{"formula": "CsCdBr3", "sg": "P63/mmc", "case": "Sb substituting for Cd, 1 in 6", "xc": "PBE+D3(BJ)", "remark": "doubtful: the moment doesn't fit the electron count, so bands are partly filled on this k-mesh", "total spin moment per cell [Bohr magnetons]": 0.824, "largest on-site spin moment [Bohr magnetons]": 0.289}
{"formula": "h-MgO", "case": "neutral point defect Mg_{i}, 32-atom cell, Mg-rich", "xc": "GGA-PBE", "ΔE_f [eV]": 5.96}
{"formula": "Ge2SbAlS5", "sg": "#156", "case": "ultrathin sheet, 2 layers", "xc": "rev-vdW-DF2", "nearest-neighbor distance averaged over all atoms [Å]": 2.598, "thickness d from the bottommost to the topmost atom [Å]": 27.74, "mean layer spacing [Å]": 15.33}
{"formula": "Ta3NbO10", "sg": "#6", "xc": "r2SCAN meta-GGA", "volume per atom [A^3/atom]": 17.3}
{"formula": "GeSi2N4", "sg": "#122", "xc": "HSE06 hybrid DFT", "calculated max. energy gap near E_F [eV]": 4.552, "calculated HOMO-LUMO gap [eV]": 4.552}
{"formula": "Sb2SeTe2", "sg": "#6", "xc": "MACE-MPA-0+D3(BJ) (machine-learned potential)", "formation energy [eV/atom]": -0.20}
{"formula": "Lu2Pd2In", "case": "(100)-oriented film, about 8 Å thick (on the ordered crystal's own axes), with La for the outermost Lu", "xc": "GGA-PBEsol", "remark": "doubtful", "electronic DOS in a window of about ±0.2 eV centered on the Fermi energy [states/eV per atom]": 0.691}
{"formula": "MgSiTe3", "sg": "#160", "case": "ultrathin sheet, 1 layer", "xc": "DFT-LDA", "electronic DOS in a window of about ±0.2 eV centered on the Fermi energy [states/eV per atom]": 0.426}
{"formula": "Ta", "sg": "#229", "case": "(0 0 1) face, 14.8 Å film", "xc": "GGA-PBEsol", "vacuum work function [eV]": 3.90, "measured": "work function = 4.15 eV (single crystal, (001) face)"}
{"formula": "AuIn2Sn2", "sg": "Fmm2", "xc": "GGA-PBEsol", "incompressibility [GPa]": 56}
{"formula": "Rb2FCl", "sg": "#28", "xc": "GGA-PBE", "calculated E_gap [eV]": 4.71}
{"formula": "MgCd3Te4", "sg": "#160", "case": "point defect In_{Cd} (site 2 of 3), 1 in 12", "xc": "GGA-PBEsol", "calculated max. energy gap near E_F [eV]": 0.710, "calculated HOMO-LUMO gap [eV]": 0.000}
{"formula": "NaLiC2", "sg": "#5", "case": "point defect Sr_{Na} (14-fold site), 1 in 6", "xc": "GGA-PBE", "remark": "doubtful", "total spin moment per cell [Bohr magnetons]": 0.250, "largest on-site spin moment [Bohr magnetons]": 0.013}
{"formula": "Na6ZnGe2", "sg": "#12", "xc": "r2SCAN meta-GGA", "formation energy [eV/atom]": -0.16}
{"formula": "HfZrN", "sg": "#31", "case": "(1 0 0) face, 8.1 Å film", "xc": "r2SCAN meta-GGA", "electronic DOS in a window of about ±0.2 eV centered on the Fermi energy [states/eV per atom]": 0.709}
{"formula": "w-BN", "sg": "P63mc", "xc": "GGA-PBE", "calculated E_g^dir [eV]": 8.224, "measured": "BN (hexagonal (layered), P63/mmc): smallest direct gap = 6.42 eV (film, 300 K, photocurrent excitation spectroscopy)"}
{"formula": "cubic ZnSe", "case": "(1 1 0) face, 4.0 Å film", "xc": "GGA-PBEsol", "nearest-neighbor distance averaged over all atoms [Å]": 2.365, "vertical distance between the film's topmost and bottommost nuclei [Å]": 2.384, "minimum interatomic distance [Å]": 2.365}
{"formula": "Ca3As2O8", "sg": "#166", "xc": "PBEsol+D3(BJ)", "calculated E_gap [eV]": 3.72}
{"formula": "LaYO3", "sg": "P3m1", "case": "(11-20) surface, 5.7 Å film", "xc": "GGA-PBEsol", "nearest-neighbor distance averaged over all atoms [Å]": 2.198, "vertical distance between the film's topmost and bottommost nuclei [Å]": 4.403, "minimum interatomic distance [Å]": 2.060}
{"formula": "TiTa3Al2C2", "sg": "P3m1", "case": "neutral Al-on-Ta antisite (site 1 of 3), 32-atom cell, from the pure elements", "xc": "GGA-PBEsol", "remark": "doubtful", "ΔE_f [eV]": 1.94}
{"formula": "BaSrSi4", "sg": "#164", "case": "point defect Ni_{Si} (site 1 of 2), 1 in 16", "xc": "r2SCAN meta-GGA", "electronic DOS in a window of about ±0.4 eV centered on the Fermi energy [states/eV per atom]": 0.335}
{"formula": "rock salt MgS", "case": "(1 1 0) face, 20.1 Å film", "xc": "GGA-PBEsol", "ionization potential [eV]": 5.06}
{"formula": "shandite-type Ni3Sn2S2", "sg": "R-3m", "case": "Se substituting for S, 1 in 8", "xc": "GGA-PBEsol", "remark": "doubtful", "electronic DOS in a window of about ±0.4 eV centered on the Fermi energy [states/eV per atom]": 0.491}
{"formula": "α-GeSe", "sg": "Pnma", "case": "sheet, 2 layers", "xc": "HSE06@PBE", "CBM depth below vacuum [eV]": 3.35, "measured": "GeSe (Pnma): electron affinity = 4.27 eV (ionisation energy less the band gap)"}